Computed values

[r2SCAN+D4] PNH2Br3 (space group P-1, triclinic): theoretical density = 3.27 g/cm^3, energy relative to competing phases = 198 meV/atom
[PBE] KCsTe2 (space group Fm-3m, cubic): largest site-resolved magnetic moment = 0.73 μ_B, saturation magnetisation μ_0M_s = 0.12 T, spin polarization ratio at the Fermi energy (absolute value) = 18 %, energy change from FM to the most stable non-FM ordering = 11 meV per magnetic atom
[r²SCAN] SnRhU (space group P-62m, hexagonal) (remark: the magnetic order is undecided): magnetic moment per atom = 0.00 μB per atom
[r2SCAN+U] MnLiCs2O4 (space group Cmc21, orthorhombic): heat of formation = -1.89 eV per atom
[r²SCAN] Ta2Co2In (space group P4/mbm): incompressibility = 190 GPa
[derived from diffusion Monte Carlo on cohesion (with LDA's fixed nodes, against r2SCAN+rVV10)] BeCaPH (space group P3m1, trigonal): downward DMC correction to the cohesive energy = 0.32 eV per atom
[r2SCAN+D4] SbCl3F6 (space group P21/c, monoclinic): mean atomic volume = 18.7 A^3/atom; vs measured: SbCl3F6 (Cmce): volume = 18.11 Å³/atom (130 K, diffraction)
[r2SCAN+rVV10] Bi2OCl2F2(001) slab (space group P21/m, monoclinic): ionization potential (IP) = 7.90 eV
[r²SCAN] calcite-type barium carbonate: heat of formation = -2.38 eV per atom; vs measured: BaCO3 (Pnma): formation enthalpy = -1216 kJ/mol (298 K)
[r2SCAN+U] SnMnCa2O6 (space group P21/c, monoclinic): mean atomic volume = 11.3 A^3/atom
[r2SCAN+rVV10] Rb2VBr4Cl2 (space group I4/mmm): magnetic moment per atom = 0.00 μB per atom
[rev-vdW-DF2] TaSCl (space group R3m, rhombohedral): mean atomic volume = 20.4 A^3/atom
[HSE06] PaCl4F (space group I4/m, tetragonal): calculated smallest direct band-gap energy Eg,dir = 4.04 eV
[r²SCAN] Si2O5H2 (space group Cmc21, orthorhombic): optical dielectric constant calculated with r2SCAN = 2.15
[r2SCAN+rVV10] RbFeS2 (space group C2): theoretical density = 3.41 g/cm^3, energy relative to competing phases = 122 meV/atom, cohesive energy = 3.91 eV per atom; vs measured: RbFeS2 (C2/c): density = 3.21 g/cm³ (X-ray density, X-ray diffraction)
[HSEsol] CaSrP2Se6 (space group Pc, monoclinic): calculated band gap = 3.18 eV
[HSE06] ScKS2 (space group R-3m, rhombohedral): calculated band gap = 2.81 eV
[r2SCAN+U] CrFe2CoO6 (space group R32, rhombohedral): theoretical density = 5.47 g/cm^3, energy relative to competing phases = 53 meV/atom
[HSE06] NaAlC2O6 (space group C2/c, monoclinic): calculated band gap = 7.02 eV
[r2SCAN+U] FeMnO3 (space group Ibca, orthorhombic) (remark: the magnetic order is undecided): largest site-resolved magnetic moment = 3.98 μ_B
[r²SCAN] Ni2GdCe (space group Amm2, orthorhombic): heat of formation = -0.29 eV per atom
[r²SCAN] Au3CsS2 (space group P-3m1, trigonal): calculated smallest direct band-gap energy Eg,dir = 2.54 eV
[HSE06] cubic perovskite HgRbF3 (space group Pm-3m, cubic): calculated band gap = 2.32 eV
[r2SCAN+rVV10] Pb2TeBr2 (space group P-3m1, trigonal): theoretical density = 6.71 g/cm^3, energy relative to competing phases = 38 meV/atom, cohesive energy = 3.13 eV per atom